Volume: theory against experiment

RbH2PO4 (P21/m). Experiment gives 13.58 Å³/atom (diffraction). Calculations give 14.13 Å³/atom with PBE, 13.34 Å³/atom with AM05, 14.21 Å³/atom with MACE-MPA-0 (machine-learned potential), 13.08 Å³/atom with r²SCAN and 12.81 Å³/atom with r2SCAN+D4.

NdNiSn (Pnma). Experiment gives 21.29 Å³/atom (diffraction). Calculations give 21.68 Å³/atom with r²SCAN and 21.91 Å³/atom with PBE.

C6H15SSb (P31c). In the lab it is 10.18 Å³/atom (150 K, diffraction). Calculations give 9.73 Å³/atom with r2SCAN+rVV10.

V4As3 (C2/m). Measurements give 15.09 Å³/atom (diffraction). Calculations give 14.33 Å³/atom with PBEsol and 15.53 Å³/atom with r²SCAN.

Y4BBr6 (C2/c). Experiment gives 27.70 Å³/atom (diffraction). Calculations give 27.78 Å³/atom with r2SCAN+rVV10.

Pd5In3 (Pbam). In the lab it is 16.35 Å³/atom (diffraction). Calculations give 16.72 Å³/atom with r²SCAN, 17.24 Å³/atom with PET-OMat-S (machine-learned potential) and 17.24 Å³/atom with PBE.

CsAgF3 perovskite. Experiment gives 17.94 Å³/atom (diffraction). Calculations give 17.49 Å³/atom with r²SCAN, 18.95 Å³/atom with PBE, 16.2 Å³/atom with LDA, 18.84 Å³/atom with HSE06 and 19.03 Å³/atom with SevenNet-0 (machine-learned potential).

LiMnO4 (Cmcm). Measurements give 12.27 Å³/atom (diffraction). Calculations give 11.88 Å³/atom with r2SCAN+U, 11.47 Å³/atom with r2SCAN+rVV10, 13.01 Å³/atom with PBE, 12.48 Å³/atom with HSE06 and 11.88 Å³/atom with r²SCAN.